Simulation summary

[PET-OMAD-S (machine-learned potential)] ordered Hg0.75Zn0.25Te (space group P-4m2, no. 115), +1.2% biaxial strain in the (001) plane: average volume per atom = 33.1 Å^3/atom
[PBE0@PBE] ZnTe, +1.6% biaxial strain in the (001) plane: computed Eg^dir = 2.740 eV; vs experiment: unstrained ZnTe (F-43m): band gap = 2.39 eV (2 K)
[PBE+D3(BJ)] Bi2InSbSe6 (space group R3m): average volume per atom = 26.8 Å^3/atom
[PBEsol] W3S4Se2, sheet: nearest-neighbor distance averaged over all atoms = 2.424 Å, thickness d from the bottommost to the topmost atom = 3.479 Å, a = 3.188 Å, b-axis lattice constant = 16.53 Å, mean bond length between the W site and its 6 nearest neighbours = 2.441 Å
[HSE06@PBE] zinc-blende BP (space group F-43m, no. 216): computed VBM–CBM gap = 1.96 eV; vs experiment: band gap = 2.2 eV (powder, optical spectroscopy)
[HSE06] SnZrS4, two-dimensional (2D) nanosheet: computed VBM–CBM gap = 1.14 eV
[LAK] fcc Ir (space group Fm-3m): elastic stiffness constant C44 = 248.6 GPa; vs experiment: C44 = 256 GPa (single crystal, 300 K)
[RPBE] IrRu2Nb (space group Fm-3m, no. 225): formation enthalpy = 0.12 eV per atom
[PBEsol] LiMgP (space group Pnma, no. 62): conduction-band effective mass = 0.31 m_e
[optB88-vdW] 2H-SiC, at 15 GPa: average volume per atom = 10.1 Å^3/atom; vs experiment: SiC (P63mc) at ambient pressure: volume = 10.34 Å³/atom (diffraction)
[PBE] TiMoN2 (space group P-3m1), +1.5% biaxial strain in the (0001) plane: a = 2.907 Å, lattice constant c = 5.530 Å, theoretical density = 7.049 g cm⁻³, nearest-neighbor distance averaged over all atoms = 2.159 Å, shortest Ti nearest-neighbour distance = 2.143 Å, d_max from Ti to its first coordination shell = 2.143 Å
[PBE0@PBE] Ge4SSe2Te (space group Pm), -1% uniaxial strain along [100]: computed Eg^dir = 1.726 eV
[WC] CdSnHg2S4 (space group Pmmm): mean density of states in a window of roughly ±0.2 eV centred on EF = 0.184 states/eV per atom
[PBE+D3(BJ)] AgKBr2 (space group P-3m1, no. 164): static k value = 8.0
[GFN1-xTB (tight binding)] wurtzite GaAs (space group P63mc): K0 = 53 GPa; vs experiment: GaAs (zincblende, F-43m): bulk modulus = 75.5 GPa (300 K)
[LAK] W: K0 = 306 GPa; vs experiment: bulk modulus = 314 GPa (at low temperature)